First-principles data

GaTe, 2D sheet, in-plane ε_xx = ε_yy = +1.2%
functional: DFT (PBEsol)
remark: without LO-TO splitting
highest optical phonon frequency at Γ: 280 cm⁻¹

Ag3NbO4 in C2/c
functional: DFT (PBE)
volume: 16.3 Å^3/atom

BaCa2Bi2 in P-3m1
functional: DFT-LDA
volume: 38.1 Å^3/atom

Ge5SiN8 in Pm, applied [010]–[001] shear of +2.4%
functional: DFT (PBE)
average nearest-neighbor distance: 1.818 angstrom
shortest Si–neighbor distance in the first coordination shell: 1.748 angstrom
maximum distance from Si to its first-shell neighbors: 1.797 angstrom

ε-FeSi, biaxially strained by +1% in the (111) plane
functional: GW (G0W0@PBE)
remark: doubtful: the k-points may have missed a band edge, or a crossing of bands
computed band gap: 0.19 eV
expt.: unstrained FeSi (B20 (ε), P213): band gap = 0.05 eV

tetragonal SrC2 in I4/mmm
functional: DFT (PBEsol)
remark: without LO-TO splitting
highest optical phonon frequency at Γ: 1861 cm⁻¹
expt.: highest zone-centre phonon = 1852 cm⁻¹ (Raman)

CaPbF4 in R-3m, biaxially strained by -2% in the (0001) plane
functional: HSE06@PBE
computed band gap: 5.76 eV

Sn3S2Se in C2/m, -2% uniaxial deformation along [001]
functional: HSE06@PBE
computed smallest direct gap: 0.456 eV

Ga4AlP5 in R3m
functional: PET-OMat-S+D3(BJ) (machine-learned potential)
E_f: -0.44 eV per atom

WMo2VS8 in Pmm2, (001)-plane biaxial strain: +4.5%, cell clamped out of plane
functional: PBE+D3(BJ)
density of electronic states g(E) within roughly 0.4 eV on either side of the Fermi level: 0.249 states/eV per atom
energy difference ΔE with respect to the unstrained lattice: 28.32 meV atom⁻¹
mean in-plane normal stress in the tension-positive convention: 5.360 GPa

Ag5CuSn2 in Pmm2
functional: DFT (PBE)
a-axis lattice constant: 4.784 angstrom
unit-cell parameter b: 5.941 angstrom
lattice parameter c: 5.257 angstrom
ρ: 9.338 g cm⁻³
average nearest-neighbor distance: 2.923 angstrom
shortest Sn–neighbor distance in the first coordination shell: 2.926 angstrom

Pb4SSeTe2 in Pmm2, biaxially strained by -1.6% in the (010) plane
functional: r2SCAN meta-GGA
maximum distance from Se to its first-shell neighbors: 3.191 angstrom